{"compound": "KTaO(P2O7)", "space_group": "#14", "method": "an optimally tuned hybrid with spin-orbit coupling", "calculated band gap [eV]": 7.62}
{"compound": "Ag2Mo3Te3O16", "space_group": "#5", "method": "DFT-HSE06", "calculated band gap [eV]": 3.30, "experiment": "band gap 2.85 eV"}
{"compound": "Ga3SiCN3", "space_group": "#31", "method": "DFT-HSE06", "calculated band gap [eV]": 3.47}
{"compound": "delafossite CuGaO2", "space_group": "R-3m", "method": "DFT-HSE06", "calculated band gap [eV]": 2.43, "experiment": "band gap 2.55 eV (powder, optical absorption)"}
{"compound": "Bi8Te3", "space_group": "#166", "method": "rev-vdW-DF2", "calculated band gap [eV]": 0.00}
{"compound": "ordered In0.75Ga0.25P", "space_group": "#121", "method": "an optimally tuned hybrid with spin-orbit coupling", "calculated band gap [eV]": 1.58, "experiment": "In0.75Ga0.25P (P63mc): band gap 1.6 eV (nanostructure, 10 K, photoluminescence assigned to band-to-band emission)"}
{"compound": "Lu2O2(O2)", "space_group": "#12", "method": "DD-r2SCANH with spin-orbit coupling", "calculated band gap [eV]": 7.05}
{"compound": "trigonal GeSb4Te7", "space_group": "#164", "method": "HSE06+D3", "remark": "without spin-orbit coupling", "calculated band gap [eV]": 0.12, "experiment": "GeSb4Te7 (amorphous): optical gap 0.5 eV (film, optical transmission)"}